Simulation summary

PBE run on Sc3Zn2InO8 (space group Cm, No. 8) finished: atomic volume = 12.9 Å^3/atom
PBE run on TiVO4 (space group Imm2, No. 44) finished: net magnetic moment μ = 0.17 Bohr magnetons per atom
r2SCAN+rVV10 run on HfGeTi2O8 (space group Pmm2, No. 25), (001) in-plane biaxial strain of -3%, no out-of-plane cell relaxation finished: average distance from each atom to its closest neighbor = 1.860 Å, minimum first-shell coordination distance d_min of Ti = 1.804 Å, longest Ti–X distance (X = first-shell neighbor) = 1.916 Å
PBEsol run on Ge2Si (space group Imm2, No. 44), pressure: 4 GPa (remark: without LO-TO splitting) finished: highest Γ-point phonon frequency = 423 cm-1
PBE+D4 run on strontium zinc oxide (SrZnO2) (space group Pnma, No. 62) finished: reciprocal of the direction-averaged inverse hole effective mass = 1.544 mₑ
WC run on LiBaTiNbO6 (space group F-43m, No. 216) (remark: doubtful: it includes the strain energy of another functional's geometry) finished: formation energy per atom = -2.83 eV/atom
PBE run on Ga3Al3As2Sb4 (space group Cm), -0.8% biaxial strain in the (100) plane finished: reciprocal of the direction-averaged inverse hole effective mass = 0.140 mₑ
PBE run on A15 V3Pd finished: atomic volume = 13.9 Å^3/atom [experiment: volume 13.96 Å³/atom (diffraction)]
PBEsol run on HfTaTi2O8 (space group Pmmm, No. 47), -0.5% (001) biaxial strain finished: average DOS within approximately ±0.4 eV of the Fermi level = 0.425 states/eV per atom, spin polarization near the Fermi level = 22.54 %, max. atomic spin moment ms = 0.314 μ_B, strain energy per atom = 1.157 meV per atom, avg. in-plane stress (+ = tension) = -2.953 GPa
r²SCAN run on ZrO2 (space group P42/nmc) finished: isotropic shear modulus μ (Hill approximation) = 71.01 GPa, VRH Young's modulus = 189.4 GPa, elastic stiffness constant C11 = 375.8 GPa, elastic stiffness constant C12 = 228.5 GPa, elastic stiffness constant C13 = 64.44 GPa [experiment: Young's modulus 200 GPa (tetragonal (Y-TZP), ceramic, yttria-stabilised); ZrO2 (monoclinic, P21/c): shear modulus 97 GPa (polycrystal, extrapolated to zero porosity)]
LAK run on ThIrAl (space group P-62m, No. 189) finished: average DOS within approximately ±0.2 eV of the Fermi level = 0.525 states/eV per atom
PBEsol run on Au2Cu (space group P-3m1, No. 164), +1.5% (0001) biaxial strain finished: average DOS within approximately ±0.2 eV of the Fermi level = 0.296 states/eV per atom, mean carrier speed at the Fermi energy = 11.05 10⁵ m/s
PBEsol run on RbAl3C5 (space group Amm2, No. 38) finished: ρ_calc = 1.976 g/cc, average distance from each atom to its closest neighbor = 1.786 Å, lattice parameter along the a axis = 6.029 Å, cell parameter along the b axis = 5.028 Å, lattice parameter c = 12.55 Å, mean Al-site bond distance (CN = 3) = 2.188 Å
r²SCAN run on Ba2ZrPbO6 (space group P4/mmm, No. 123) (remark: doubtful) finished: reciprocal of the direction-averaged inverse hole effective mass = 0.588 mₑ
TPSS run on trigonal tellurium (space group P3121, No. 152) finished: wavenumber of the lowest-lying optical phonon at the Brillouin zone centre (negative if imaginary) = 85.90 cm-1
PET-OMAD-S (machine-learned potential) run on niobium carbide (NbC) (space group P-6m2, No. 187) finished: formation energy per atom = -0.26 eV/atom [experiment: NbC (Fm-3m): formation enthalpy -33.2 kcal/mol (298 K)]